{"formula": "CdZnAg2La2", "sg": "P-3m1", "xc": "r2SCAN+rVV10", "density of states within about 0.4 eV of the Fermi level [states/eV per atom]": 0.691}
{"formula": "CrMnHfO6", "sg": "P312", "xc": "r2SCAN", "density [g/cm³]": 6.834, "mean distance to the nearest neighbour [Å]": 1.913, "lattice constant a [Å]": 4.873, "lattice constant c [Å]": 4.507, "mean distance from the Hf site to its 6 nearest neighbours [Å]": 2.086}
{"formula": "Y2Cr2C3", "sg": "C2/m", "xc": "HSE06", "remark": "doubtful: it includes the strain energy of another functional's geometry", "formation energy [eV/atom]": -0.08}
{"formula": "CsIF6", "sg": "R-3m", "xc": "r2SCAN", "remark": "doubtful: two programs disagree under PBEsol", "median energy of the optical transitions [eV]": 8.686}
{"formula": "rhombohedral TiBaO3", "xc": "PBEsol", "computed band gap [eV]": 2.23, "experiment": "TiBaO3 (P4mm): band gap = 3.3 eV (n-type)"}
{"formula": "Co2MnGe", "sg": "Fm-3m", "case": "+3% biaxial strain in the (001) plane, other dimensions held", "xc": "PET-OMat-S (machine-learned potential)", "energy relative to the unstrained cell [meV/atom]": 26.71, "mean in-plane stress, positive in tension [GPa]": 11.53}
{"formula": "LiGeN", "sg": "Pnma", "xc": "DD-r2SCANH", "computed smallest direct gap [eV]": 4.784}
{"formula": "Hf2Ga2O7", "sg": "C2/m", "xc": "evGW0@PBEsol", "computed smallest direct gap [eV]": 4.665}
{"formula": "SnAlTi4", "sg": "P-6m2", "xc": "SevenNet-0 (machine-learned potential)", "elastic constant C44 [GPa]": 17.36, "Poisson's ratio (Hill average)": 0.418, "longitudinal speed of sound in a polycrystal [km/s]": 5.093, "transverse speed of sound in a polycrystal [km/s]": 1.908, "elastic Debye temperature [K]": 248.0}
{"formula": "C16H8N2", "sg": "P-1", "xc": "HSE06+D3(BJ)", "computed band gap [eV]": 2.12}
{"formula": "wurtzite CdSe", "sg": "P6_3mc", "case": "-2.4% uniaxial strain along [1-100]", "xc": "r2SCAN", "mean electron effective mass [m_e]": 0.10, "experiment": "unstrained CdSe (P63mc): electron mass = 0.13 m_e (mean value)"}
{"formula": "GePbC", "sg": "I-4m2", "xc": "LDA", "density of states within about 0.2 eV of the Fermi level [states/eV per atom]": 0.544}
{"formula": "BiIn2LuTe4", "sg": "P2/m", "xc": "rev-vdW-DF2", "remark": "doubtful: it includes the strain energy of another functional's geometry", "formation energy [eV/atom]": -0.57}
{"formula": "HgBr2", "sg": "Cmc2_1", "case": "at 1.5 GPa", "xc": "rev-vdW-DF2", "remark": "without LO-TO splitting", "highest zone-center phonon frequency [cm-1]": 215}
{"formula": "SnNi5P", "sg": "P4/mmm", "xc": "LDA", "formation energy [eV/atom]": -0.44}
{"formula": "C4H10N2O4", "sg": "Pccn", "xc": "r2SCAN+D3(BJ)-ATM", "volume [Å³/atom]": 8.4, "experiment": "volume = 8.60 Å³/atom (293 K, diffraction)"}
{"formula": "ZnNaRbSe2", "sg": "C2/c", "xc": "r2SCAN", "formation energy [eV/atom]": -1.16}
{"formula": "Ru2GeSi", "sg": "P21", "xc": "r2SCAN", "volume [Å³/atom]": 13.7}
{"formula": "Re2MoS6", "case": "sheet", "xc": "r2SCAN", "computed band gap [eV]": 0.00}
{"formula": "defect chalcopyrite Al2CdTe4", "xc": "GLLB-SC", "hole mass (harmonic mean over directions) [m_e]": 0.386}
{"formula": "CSi5", "sg": "P-3m1", "xc": "r2SCAN", "volume [Å³/atom]": 17.9}
{"formula": "NbTaAl2O8", "sg": "Cm", "case": "-3% biaxial strain in the (100) plane", "xc": "r2SCAN", "lattice constant a [Å]": 12.40, "lattice constant b [Å]": 3.659, "lattice constant c [Å]": 6.277, "density [g/cm³]": 5.541, "mean distance to the nearest neighbour [Å]": 1.839, "shortest distance from Nb to its first shell of neighbours [Å]": 1.781}
{"formula": "Pb3P2Se6", "sg": "P-3", "xc": "r2SCAN", "hole mass (harmonic mean over directions) [m_e]": 0.323}
{"formula": "CsMg2Hg2As3", "sg": "Pmmm", "xc": "r2SCAN", "density [g/cm³]": 6.112, "mean distance to the nearest neighbour [Å]": 2.836, "lattice constant a [Å]": 4.463, "lattice constant b [Å]": 4.484, "lattice constant c [Å]": 10.96, "mean distance from the Hg site to its 8 nearest neighbours [Å]": 2.965}